Crystal, Space group, Case, Functional, Remark, Result, expt.
trigonal Al9 Cu4 Ni2, P-3m1, -, DFT-PBEsol, -, volume 14.2 Å³/atom, -
rhombohedral Se3 Sn1 Zn1, R-3, -, DFT-r2SCAN, -, volume 25.7 Å³/atom, -
magnesium metasilicate ilmenite, -, under biaxial strain of +3% in the (11-20) plane, DFT-PBEsol, -, theoretical smallest direct gap 5.505 eV, "unstrained MgSiO3 (enstatite, Pbca): band gap 8.8 eV (300 K, normal-incidence specular reflectance)"
tetragonal Cr1 O6 Sr2 Ta1, P4/mbm, "AFM, alternating (100) planes", DFT-HSE06, -, theoretical band gap 2.12 eV, -
ScSiTe3, R-3, -, rev-vdW-DF2, -, formation energy -0.68 eV/atom, -
monoclinic C4 S6, P21/c, -, rVV10, doubtful, mean electron effective mass 1.67 m_e, -
cubic Rh1 Zn7, Fm-3m, fixed RhPd7 cell, MACE-MPA-0 (machine-learned potential), -, shear modulus (Hill average) 25.60 GPa; Young's modulus (Hill average) 68.18 GPa; elastic constant C11 94.01 GPa; elastic constant C12 54.07 GPa; elastic constant C44 30.23 GPa; Poisson's ratio (Hill average) 0.331, -
Mg2CdSn3O6, Cm, -, HSE06+D3, -, volume 17.2 Å³/atom, -
monoclinic C2H4N2Se2, P21/c, fixed C2H4N2S2 cell, HSE06+D3, -, theoretical band gap 2.61 eV, -
tetragonal Ca3 In2 O6, I4/mmm, 12 GPa, DFT-PBEsol, -, median energy of the optical transitions 7.511 eV, -
monoclinic Li8 O16 Se3 Te1, P2, -, DFT-HSE06, -, theoretical smallest direct gap 4.314 eV; median energy of the optical transitions 11.92 eV, -
gray arsenic, -, under biaxial strain of -2.4% in the (0001) plane, r2SCAN+D3(BJ), without LO-TO splitting, highest zone-center phonon frequency 277 cm-1, "unstrained As (R-3m): highest zone-centre phonon 257 cm⁻¹ (A1g mode, crystalline arsenic, Raman)"
trigonal Au3 C6 K1 N6 Ni1, P312, -, DFT-PBEsol, -, formation energy 0.29 eV/atom, -
monoclinic La1 O4 Rb2 Y1, P2/m, -, DFT-HSE06, -, formation energy -2.75 eV/atom, -
tetragonal O6 Pb2 Sn1 Zr1, P4mm, -, DFT-PBEsol, -, lowest optical phonon at the zone centre (negative if imaginary) -63.95 cm⁻¹; mean electronic relative permittivity 6.089; long-wavelength refractive index (mean over directions) 2.468; birefringence (extraordinary less ordinary index) -0.067, -
rhombohedral lanthanum gallate, R-3c, 1.5 GPa, DFT-HSE06, -, theoretical band gap 5.58 eV, "LaGaO3 (orthorhombic perovskite, Pnma) at ambient pressure: band gap 4.4 eV"
hexagonal MoP (molybdenum phosphide), P63/mmc, "under biaxial strain of +2% in the (0001) plane, other dimensions fixed", DFT-PBEsol, without LO-TO splitting, highest zone-center phonon frequency 439 cm-1, "unstrained MoP (P-6m2): highest zone-centre phonon 409 cm⁻¹ (single crystal, Raman at room temperature)"
tetragonal B1 Cs1 F2 H2, P-4m2, ordered Pmm2 structure with 0% unlike-atom pairs, DD-r2SCANH, -, theoretical band gap 9.72 eV, -
monoclinic Co7 K4 O16, P21, -, DFT-PBEsol, -, volume 12.3 Å³/atom, -
monoclinic H8 N2 Si2, P21/c, 2 GPa, TASK, -, theoretical band gap 4.35 eV, -
La4Rh2Cu3Au, Cm, -, vdW-DF-C09, -, density of states within about 0.2 eV of the Fermi level 0.629 states/eV per atom, -
monoclinic As1 Na2 O4 Y1, P2/m, -, DD-PBE0, -, theoretical band gap 2.79 eV, -
CsCl-type RhFe, -, fixed RhGa cell, rSCAN, -, net magnetic moment 2.19 μB/atom, "unstrained RhFe (CsCl-type, Pm-3m): saturation moment per atom 1.85 μB (polycrystal, 52.0 at.% Rh; high-temperature ferromagnetic phase, extrapolated to 0 K, magnetization)"
rhombohedral Co1 O6 Pb2 Pt1, R-3, -, DFT-PBEsol, -, density of states within about 0.2 eV of the Fermi level 0.547 states/eV per atom; spin polarisation near the Fermi level -8.39 %; largest spin moment on one atom 0.356 μB, -